First-principles data

PBE gives Fe2Co7Ni [P3m1] an E_f of 0.0 eV atom⁻¹.
PBEsol gives Zn4S3Se [Pm] (uniaxially strained by -0.75% along [001]) a computed band-gap energy of 1.8 eV.
r2SCAN gives D022-TiGa3 (uniaxially strained by -3% along [110]) an atomic volume of 15 Å3/atom. When unstrained TiGa3 (I4/mmm) is measured, the volume is 15.67 Å³/atom (diffraction).
PBEsol predicts that Cd3Hg2Se5 [I-4m2] (-1.2% biaxial strain in the (110) plane) has an atomic volume of 28 Å3/atom.
PBEsol predicts that LiBe2SiGe [P4/nmm] ((001) biaxial strain, ε = -1%) has a computed band-gap energy of 0.0 eV.
r2SCAN predicts that Pb2SeTe [R-3m] has a minimum optical phonon frequency ω_min at the Γ point (imaginary modes negative) of 23.46 1/cm.
PET-OMAD-S (machine-learned potential) predicts that beta-Ge3N4 [P63/m] has a K0 of 184 GPa. Experiment gives Ge3N4 (P63/m) a bulk modulus of 218 GPa (β).
LDA gives Ni2NBr [P-4m2] (remark: doubtful: it includes the strain energy of another functional's geometry) an E_f of -0.1 eV atom⁻¹.
PBEsol predicts that PdNiGeSi [Pm] (+2.4% axial strain along [100] at fixed cross-section) has a density of states within about 0.2 eV of the Fermi energy of 0.304 states/eV per atom.
LDA gives BeCd4Zn3O8 [Pm] an E_f of -1.5 eV atom⁻¹.
WC predicts that Na2TaNbO6 [Fm-3m] (at 12 GPa) (remark: doubtful: it includes the strain energy of another functional's geometry) has a H − H(Pmm2) of 1.69 meV atom⁻¹.
WC predicts that In2Au3Sn2 [C2/m] (remark: doubtful: it includes the strain energy of another functional's geometry) has an E_f of -0.1 eV atom⁻¹.
PBEsol predicts that MgZnO2 [Pm] ((010) biaxial strain, ε = +1%) has a computed band-gap energy of 1.6 eV. In the lab, Mg0.5Zn0.5O (alloy) shows a band gap of 4.5 eV (film).
PBEsol predicts that W3Mo2Si10 [Fmmm] (+4.5% uniaxial strain along [100], other dimensions held) has an average nearest-neighbour interatomic distance of 2.585 Å, a shortest center-to-vertex distance in the Mo coordination polyhedron of 2.595 Å and a longest Mo bond length in the first coordination shell of 2.692 Å.
Stillinger-Weber (force field) gives Cd5S3Se2 [R3m] ((0001) in-plane biaxial strain of +2%, no out-of-plane cell relaxation) (remark: without LO-TO splitting) a highest-frequency Γ mode without LO–TO splitting of 358 1/cm.
PBEsol predicts that Li3Al2 [R-3m] ((0001) biaxial strain, ε = +2%) has a density of states within about 0.2 eV of the Fermi energy of 0.203 states/eV per atom, an energy relative to the unstrained structure of 5.010 meV atom⁻¹ and an average in-plane stress (σxx + σyy)/2 (tensile > 0) of 2.382 GPa.